First-principles data

Q: What does PET-OMat-S (machine-learned potential) give for TiPTe [Immm]?
A: The mean atomic volume is 19.1 A^3/atom.

Task: estimate the SG4 result for A15 AuV3 [Pm-3n].
Answer: mean atomic volume 13.9 A^3/atom
As measured, AuV3 (Pm-3m) has a volume of 15.57 Å³/atom (diffraction).

Task: estimate the SevenNet-l3i5 (machine-learned potential) result for ordered Hf0.8Zr0.2 [I4/m].
Answer: mean atomic volume 22.7 A^3/atom

Q: What does LDA give for PtAl3 [P63/mmc]?
A: The mean atomic volume is 15.5 A^3/atom.

Q: What does PBEsol give for Ta2ZnO6 [C2/m]?
A: The mean atomic volume is 12.1 A^3/atom.
Experiment gives Ta2ZnO6 (Pbcn) a volume of 11.32 Å³/atom (diffraction).

Task: estimate the r²SCAN+rVV10 result for Sn2CdZnP3As [P1].
Answer: mean atomic volume 24.4 A^3/atom

Task: estimate the PBEsol result for LaAg5Ba2Se5S [Cm] (-1% (010) biaxial strain).
Answer: mean atomic volume 24.5 A^3/atom

Task: estimate the SOGGA result for VNb2N3 [Amm2].
Answer: mean atomic volume 9.9 A^3/atom

Q: What does PBEsol give for ordered Cd0.5Zn0.5S [P3m1]?
A: The mean atomic volume is 21.9 A^3/atom.

Q: What does PBEsol give for Ga2Mg6Sr [P4/mmm]?
A: The mean atomic volume is 23.2 A^3/atom.

Task: estimate the PBEsol result for InKSe [Cmcm].
Answer: mean atomic volume 27.8 A^3/atom

Task: estimate the r²SCAN result for SnGeSi [P3m1] (-1% (0001) biaxial strain).
Answer: mean atomic volume 25.3 A^3/atom

Q: What does BEEF-vdW give for ordered Si0.5Ge0.5 [P-3m1]?
A: The mean atomic volume is 22.1 A^3/atom.

Q: What does r²SCAN give for Cd2Rh3Sb [P-3m1]?
A: The mean atomic volume is 16.4 A^3/atom.

Task: estimate the PET-OMat-S (machine-learned potential) result for Bi2Sr4Rb3KAs2 [Imm2].
Answer: mean atomic volume 44.6 A^3/atom

Task: estimate the PBEsol result for VAs4 [C2/c].
Answer: mean atomic volume 18.8 A^3/atom

Task: estimate the PBEsol result for Mo3Rh2Co [P-6m2].
Answer: mean atomic volume 13.8 A^3/atom

Q: What does PET-OMAD-S+D3(BJ) (machine-learned potential) give for Bi2Se2Te [Immm] (remark: doubtful: it relaxed to a cell whose proportions differ from the given one's by over 8%)?
A: The mean atomic volume is 29.5 A^3/atom.
When Bi2Se2Te (R-3m) is measured, the volume is 29.43 Å³/atom (diffraction).

Task: estimate the r²SCAN+SOC result for InGa2B2As5 [R3m].
Answer: mean atomic volume 20.1 A^3/atom

Q: What does PET-OMat-S (machine-learned potential) give for Nb2FePtSn2 [I-42d] (-1.5% biaxial strain in the (100) plane)?
A: The mean atomic volume is 18.9 A^3/atom.

Q: What does PBEsol give for ordered Sr0.5Ca0.5O [R-3m] (-4.5% (11-20) biaxial strain)?
A: The mean atomic volume is 14.4 A^3/atom.

Task: estimate the r²SCAN result for PdHf2Sb3 [P-4m2].
Answer: mean atomic volume 22.1 A^3/atom

Q: What does optB86b-vdW give for AlGa3N3Sb [P3m1]?
A: The mean atomic volume is 15.2 A^3/atom.

Q: What does HSE06 give for TaZr3C2N2 [R-3m]?
A: The mean atomic volume is 11.9 A^3/atom.